First-principles data

Formula; Symmetry; Functional; Result; experiment
ScSn2SbO8; P2; HSE06 hybrid DFT; calculated energy gap 3.75 eV; -
TlCl; Pm-3m; optB86b-vdW; V/N 27.7 Å³/atom; volume 29.68 Å³/atom (diffraction)
perovskite strontium hafnium sulfide; -; HSE06 hybrid DFT; calculated energy gap 1.51 eV; -
NaCdSb; F-43m; PBEsol, Reuss's bound at 300 K; Reuss lower bound on the bulk modulus at T = 300 K from GGA-PBEsol 33 GPa; -